{"formula": "CuBiF4 (copper bismuth fluoride)", "sg": "R-3m, #166", "xc": "SevenNet-0 (machine-learned potential)", "cell volume per atom [Å³ per atom]": 14.8}
{"formula": "MgCdSSe", "sg": "P3m1", "case": "-1.2% biaxial strain in the (10-10) plane", "xc": "PET-OMAD-S (machine-learned potential)", "strain energy [meV/atom]": 1.506, "⟨σ∥⟩ (tension positive) [GPa]": -0.793}
{"formula": "WSSe", "case": "two-dimensional crystal, uniaxial ΔL/L0 = +2% along the in-plane direction orthogonal to a shortest lattice vector", "xc": "Stillinger-Weber (force field)", "strain energy [meV/atom]": 4.505, "uniaxial stress (tension positive) [N/m]": 2.407}
{"formula": "BeTeO4", "sg": "I-4, #82", "xc": "PBEsol", "electron effective mass m* [m₀]": 0.66}
{"formula": "Ba2TiZrO6 (barium titanium zirconium oxide)", "sg": "P4/mmm, #123", "case": "uniaxial ε_[100] = +2%, ε⊥ = 0", "xc": "r²SCAN", "remark": "doubtful", "mh* (harmonic average over directions) [m₀]": 1.372}
{"formula": "Hf5Al2C3 (hafnium aluminum carbide)", "sg": "R-3m, #166", "xc": "PET-OMAD-S (machine-learned potential)", "polycrystalline shear modulus in the Voigt-Reuss-Hill approximation [GPa]": 96.99, "VRH Young's modulus [GPa]": 235.9, "c11 [GPa]": 280.1, "c12 [GPa]": 78.86, "c13 [GPa]": 73.87, "c33 [GPa]": 237.5}
{"formula": "NiB (nickel boride)", "sg": "P63/mmc, #194", "case": "in the RhB lattice", "xc": "LAK", "net magnetic moment μ [μB per atom]": 0.00}
{"formula": "K4AgAuP2 (potassium silver gold phosphide)", "sg": "Cm, #8", "xc": "r²SCAN", "electron effective mass m* [m₀]": 0.32}
{"formula": "In2GaAlN4", "sg": "Cm", "case": "-1% biaxial strain in the (001) plane", "xc": "PBE", "unit-cell edge length a [angstrom]": 12.25, "cell parameter along the b axis [angstrom]": 3.327, "c-axis lattice parameter [angstrom]": 5.889, "crystal density [g/cm^3]": 5.957, "average nearest-neighbor distance [angstrom]": 1.986, "min. Al–1NN distance [angstrom]": 1.887}
{"formula": "Sc3GaO6 (scandium gallium oxide)", "sg": "R3, #146", "xc": "PET-OMat-S (machine-learned potential)", "cell volume per atom [Å³ per atom]": 11.5}
{"formula": "NbWSTe3", "sg": "P3m1, #156", "xc": "vdW-DF-cx", "formation energy per atom [eV atom⁻¹]": -0.38}
{"formula": "ordered Ge0.9Si0.1", "sg": "I-4m2, #119", "case": "[100], [001] shear strain component = +1.5%", "xc": "PBE+D3(BJ)", "lowest ω_opt(Γ) (< 0 if imaginary) [1/cm]": 60.79}
{"formula": "ordered CdS0.5Te0.5", "sg": "P3m1, #156", "xc": "Stillinger-Weber (force field)", "cell volume per atom [Å³ per atom]": 29.1}
{"formula": "BiInS2Te", "sg": "Imm2, #44", "case": "under an applied pressure of 2 GPa", "xc": "PBE", "longest S bond length in the first coordination shell [angstrom]": 2.644, "volume change [%]": -21.95}
{"formula": "BaCd3Se4", "sg": "Pm-3m", "xc": "PBE", "formation energy per atom [eV atom⁻¹]": -0.70}
{"formula": "Ta2NbCrN4", "sg": "P3m1", "case": "+3.6% biaxial strain in the (0001) plane, other dimensions held", "xc": "PBE", "remark": "doubtful", "average nearest-neighbor distance [angstrom]": 1.980, "min. N–1NN distance [angstrom]": 1.911, "longest N bond length in the first coordination shell [angstrom]": 2.295}
{"formula": "Ga2AlAs2Sb", "sg": "P3m1", "case": "+1% uniaxial strain along [11-20]", "xc": "PBEsol", "lowest ω_opt(Γ) (< 0 if imaginary) [1/cm]": 45.42}
{"formula": "Mg3Hg3Zn2Se8 (magnesium mercury zinc selenide)", "sg": "Cmm2, #35", "xc": "r²SCAN", "Debye characteristic temperature from elastic data [K]": 201.2}
{"formula": "RbO4Cl", "sg": "F-43m, #216", "case": "(001)-plane biaxial strain: +2.4%", "xc": "PBE", "strain energy [meV/atom]": 0.974, "⟨σ∥⟩ (tension positive) [GPa]": 0.403}
{"formula": "Hf2ZrNb2N5 (hafnium zirconium niobium nitride)", "sg": "Immm, #71", "case": "(001)-plane biaxial strain: +0.75%", "xc": "PBEsol", "longest N bond length in the first coordination shell [angstrom]": 2.251, "out-of-plane strain ε⊥ for the (001) orientation [%]": -0.609}
{"formula": "Mn3Co6In2Sb (manganese cobalt indium antimonide)", "sg": "P-3m1, #164", "xc": "r²SCAN", "largest on-site spin moment [μB]": 3.480}
{"formula": "Sb2STe2", "sg": "R3m, #160", "xc": "HSE06@PBE", "calculated direct band gap [eV]": 0.643}
{"formula": "GaAlNSb", "sg": "P3m1, #156", "xc": "LDA", "formation energy per atom [eV atom⁻¹]": -0.20}
{"formula": "Cd2Mg2S3Te", "sg": "Pmmm, #47", "case": "under an applied pressure of 4 GPa", "xc": "PBEsol", "DOS near EF (about ±0.2 eV) [states/eV per atom]": 0.080}
{"formula": "Hf2ZrTiS8", "case": "sheet", "xc": "rVV10", "conduction band minimum below the vacuum level [eV]": 5.70}
{"formula": "ordered MoSe0.25Te1.75", "sg": "Pm, #6", "xc": "LDA", "remark": "doubtful", "electron effective mass m* [m₀]": 0.54}
{"formula": "ZrSiO4", "sg": "I-4m2, #119", "xc": "r²SCAN+rVV10", "remark": "doubtful", "electron effective mass m* [m₀]": 1.19}
{"formula": "InAuO (indium gold oxide)", "sg": "P-42m, #111", "case": "under an applied pressure of 6 GPa", "xc": "PBEsol", "cell volume per atom [Å³ per atom]": 18.2}
{"formula": "PbV3O4F6", "sg": "Fm-3m, #225", "xc": "r²SCAN", "net magnetic moment μ [μB per atom]": 0.21}
{"formula": "NbN (niobium nitride)", "sg": "Fm-3m, #225", "lab value": "volume 10.52 Å³/atom (diffraction)", "xc": "SCAN", "cell volume per atom [Å³ per atom]": 10.6}
{"formula": "VNi3Si8 (vanadium nickel silicide)", "sg": "Cmmm, #65", "xc": "r²SCAN", "formation energy per atom [eV atom⁻¹]": -0.22}
{"formula": "Mo", "sg": "Im-3m", "xc": "PBEsol+SOC", "DOS near EF (about ±0.2 eV) [states/eV per atom]": 0.618, "mean magnitude of the group velocity on the Fermi surface [10⁵ m/s]": 7.828}